## Sb2Te3, 2D form, ε_biax = +2% in plane
PBE results
remark: without LO-TO splitting
highest zone-center phonon: 161 cm-1

## orthorhombic Al3Hf2C2N3 (space group Imm2)
MACE-MPA-0 (machine-learned potential) results
remark: without LO-TO splitting
highest zone-center phonon: 723 cm-1

## trigonal Te
PBEsol+D3(BJ) results
remark: without LO-TO splitting
highest zone-center phonon: 133 cm-1
observed: highest zone-centre phonon 140 cm⁻¹ (trigonal, 300 K, Raman scattering)

## trigonal GaAl2B3As6 (space group P3m1)
MACE-MPA-0 (machine-learned potential) results
remark: without LO-TO splitting
highest zone-center phonon: 451 cm-1

## Ru2GeSi (space group P21), -1.5% uniaxial strain along [010]
PBE results
remark: without LO-TO splitting
highest zone-center phonon: 415 cm-1

## half-Heusler ScPdSb
PBE results
remark: without LO-TO splitting
highest zone-center phonon: 206 cm-1

## RuCoSi2 (space group P4/mmm)
PET-OMat-S (machine-learned potential) results
remark: without LO-TO splitting
highest zone-center phonon: 455 cm-1

## orthorhombic Zr3W3Zn4 (space group Amm2)
PET-OMAD-S (machine-learned potential) results
remark: without LO-TO splitting
highest zone-center phonon: 320 cm-1